Computed values

Calculations on hexagonal TiMnGe (titanium manganese germanide) [P-62m, hexagonal] with r²SCAN yield a B_0 of 114 GPa.
With HSE06, as a correction to r2SCAN+rVV10, we obtain for the (110) surface of inverse trirutile Cr2WO6 [P42/mnm] (against: TiO2) a HSE06 ionization potential of 7.94 eV and a HSE06 electron affinity of 5.14 eV.
With BEEF-vdW, on RPBE's structures, we obtain for the (0 1 0) face of orthorhombic intermetallic Zr₂Co₂Pb [Cmmm, orthorhombic] a H adsorption energy (BEEF-vdW) of -0.83 eV.
With r2SCAN+rVV10, we obtain for tetragonal LaNiSb₂ (lanthanum nickel antimonide) [P4/nmm, tetragonal] a total magnetic moment per atom of 0.0 Bohr magnetons per atom.
With r2SCAN+rVV10, we obtain for rhombohedral Tb₅Se₄ (terbium selenide) [R-3m, rhombohedral] a crystal density of 8.16 g/cm³, a decomposition energy (negative if stable) of 30 meV per atom and a density of states at the Fermi level of 0.55 per eV per atom.
Calculations on CrVO4-type InPO₄ with r2SCAN+rVV10 for the defects, against the other code's G0W0 band edges yield a p-type Fermi-level pinning energy relative to the G₀W₀ valence band maximum of 1.59 eV and an n-type dopability limit E_C − E_F (E_C from one-shot GW) of -0.30 eV.
With r2SCAN+rVV10, we obtain for trigonal InTe₂ (indium telluride) [P-3m1, trigonal] a total magnetic moment per atom of 0.0 Bohr magnetons per atom.
With r²SCAN, we obtain for TaCu63 [Fm-3m] a ΔH_f of 0.0 eV per atom.
With r²SCAN, we obtain for a neutral vacant Sn site (Va_Sn) in orthorhombic intermetallic CaRhSn₂ [Cmcm, orthorhombic] (tin chemical potential at its upper limit) a formation enthalpy of 1.6 eV.
Calculations on the (0 0 1) face of tetragonal LiMg₂InTe₄ (lithium magnesium indium telluride) [I-42m, tetragonal] with r²SCAN yield a surface energy σ of 0.5 J/m2.
With r²SCAN, we obtain for a H interstitial (Hᵢ) in cubic Zr₃Al₃C (zirconium aluminum carbide) [Fd-3m, cubic] a binding energy E_b of one inserted H atom of 0.98 eV, a relaxation volume of one H interstitial of -0.4 Å³ and a net cell magnetic moment change ΔM for one added H atom of 0.00 μ_B.
Calculations on the (10-11) face of rhombohedral intermetallic Zr₃Ru₄In [R-3m, rhombohedral] with r²SCAN yield a surface energy σ of 2.4 J/m2.
Measurements on PrCuS2 (P21/c) find a volume of 20.10 Å³/atom (diffraction). Calculations on monoclinic PrCuS₂ (praseodymium copper sulfide) [P2₁/c, monoclinic] with r2SCAN+rVV10 yield a mean atomic volume of 20 Å^3/atom.
Calculations on the (0 0 1) face of monoclinic Ca1 O5 Te2 [P2₁/c, monoclinic] with r2SCAN+rVV10 yield a surface energy σ of 0.6 J/m2.
With HSE06, we obtain for monoclinic La16 Mo7 O48 S1 [Cm, monoclinic] a calculated E_g^SOC of 4.93 eV, a crystal density of 5.34 g/cm³ and a decomposition energy (negative if stable) of 65 meV per atom.
With r²SCAN, we obtain for the (10-10) face of trigonal intermetallic RhCu₂ [P-3m1, trigonal] a WF of 4.7 eV.